Computed values

Q: What does r²SCAN give for LaH(CN2) (space group P21/m)?
A: The V/N is 13.1 A^3/atom.

Q: What does isotropic Eliashberg theory in PBEsol give for SrPtGe₂As (space group I4mm, no. 107)?
A: The Tc (isotropic Migdal–Eliashberg) is 0.0 K.

Task: estimate the r²SCAN+rVV10 result for Cs3AgZn2As3 (space group P-62m).
Answer: K0 35 GPa

Q: What does r²SCAN give for ZrBe₂Si₂ (space group P4/mmm, no. 123) (nonmagnetic calculation)?
A: The K0 is 128 GPa.

Q: What does r²SCAN give for Sr2CaIrO6 (space group P21/c)?
A: The calculated energy gap is 0.63 eV.

Q: What does HSE give for ZrNI (space group Cmcm)?
A: The calculated energy gap is 2.65 eV.

Task: estimate the r²SCAN result for CsZn₃Sn₃Cl₁₃ (space group P6₃, no. 173).
Answer: enthalpy of formation -1.35 eV atom⁻¹

Q: What does r²SCAN+U give for Na₄Ni₃FeO₈ (space group R3̄m, no. 166) (remark: the magnetic order is undecided)?
A: The net magnetization is 0.50 μB/atom.

Task: estimate the r²SCAN result for Ca₂NiGe₂ (space group C2/m, no. 12).
Answer: calculated density 4.57 g/cm³, energy above the convex hull of competing phases 11 meV per atom, E_coh per atom 3.95 eV atom⁻¹ and density of states at the Fermi energy 0.44 per eV per atom

Task: estimate the r²SCAN+U result for Li₂VO₃ (space group Fddd, no. 70).
Answer: magnetic energy difference ΔE = E_other − EFM (lowest-energy other order) -7.6 meV per magnetic atom

Q: What does r²SCAN give for VMoC₂ (space group P6₃/mmc, no. 194)?
A: The rigidity modulus is 229 GPa and the elastic modulus (E) is 554 GPa.

Q: What does r²SCAN+U give for Na₃Co₅O₈ (space group R3̄m, no. 166)?
A: The net magnetization is 0.00 μB/atom.

Task: estimate the r²SCAN+D4 result for molybdenum sulfoselenide (MoSeS) (space group P3̄m1, no. 164).
Answer: enthalpy of formation -0.87 eV atom⁻¹

Task: estimate the r²SCAN result for rhombohedral C3S.
Answer: calculated density 3.09 g/cm³, energy above the convex hull of competing phases 52 meV per atom and E_coh per atom 6.04 eV atom⁻¹
As measured, it has a density of 3.02 g/cm³ (hatrurite, X-ray density).

Q: What does r²SCAN give for TlBCl₄ (space group I4₁/amd, no. 141)?
A: The calculated energy gap is 5.04 eV.

Q: What does r²SCAN+rVV10 give for KLaO₂ (space group R3̄m, no. 166)?
A: The V/N is 18.3 A^3/atom.
When it is measured, the volume is 18.49 Å³/atom (diffraction).

Q: What does r²SCAN+rVV10 give for Zr₂CI₂ (space group P3̄m1, no. 164)?
A: The enthalpy of formation is -1.07 eV atom⁻¹.

Q: What does r²SCAN+U give for CaCo2MnO6 (space group Cmcm) (remark: the magnetic order is undecided)?
A: The net magnetization is 0.30 μB/atom.

Q: What does r²SCAN+rVV10 give for Cs3Sb7 (space group P21)?
A: The calculated density is 4.66 g/cm³, the energy above the convex hull of competing phases is 68 meV per atom and the E_coh per atom is 2.53 eV atom⁻¹.

Task: estimate the r²SCAN+U result for Y₂MgFeO₆ (space group P2₁/c, no. 14).
Answer: maximum magnetic moment on an individual atom 3.33 Bohr magnetons, μ_0M_s 0.00 T and magnetic energy difference ΔE = E_other − EFM (lowest-energy other order) -5 meV per magnetic atom

Task: estimate the DD-r²SCANH with spin-orbit coupling result for AcNbO₄ (space group I4₁/a, no. 88).
Answer: calculated energy gap 7.22 eV

Task: estimate the r²SCAN result for PuCrH8 (space group P4/nnc).
Answer: enthalpy of formation -0.10 eV atom⁻¹

Task: estimate the r²SCAN+rVV10 result for CsCuS (space group Cmcm, no. 63).
Answer: V/N 30.6 A^3/atom

Task: estimate the r²SCAN result for Heusler Ni₂CuSb.
Answer: enthalpy of formation -0.05 eV atom⁻¹

Task: estimate the r²SCAN result for Y₇Fe₁₄Co₈C (space group Fm3̄m, no. 225).
Answer: V/N 15.5 A^3/atom

Q: What does r²SCAN+U+rVV10 give for Bi2MnGaO6 (space group Pc)?
A: The calculated density is 8.23 g/cm³ and the energy above the convex hull of competing phases is 41 meV per atom.

Q: What does r²SCAN give for K₂RuTaO₆ (space group Fm3̄m, no. 225)?
A: The enthalpy of formation is -2.16 eV atom⁻¹.

Q: What does GGA-PBE give for ThPtSn (space group F4̄3m, no. 216)?
A: The calculated min. direct gap is 0.65 eV.

Task: estimate the r²SCAN result for RbBa₂Nb₃O₁₀ (space group Amm2, no. 38).
Answer: enthalpy of formation -3.00 eV atom⁻¹

Q: What does GGA-PBE give for Rb2Te (space group I4/mmm)?
A: The net magnetization is 0.00 μB/atom.

Task: estimate the HSE result for Li3CaMg2N3 (space group P63/mmc).
Answer: calculated energy gap 3.31 eV

Q: What does r²SCAN give for CoBeAs (space group Pnma, no. 62)?
A: The enthalpy of formation is 0.02 eV atom⁻¹.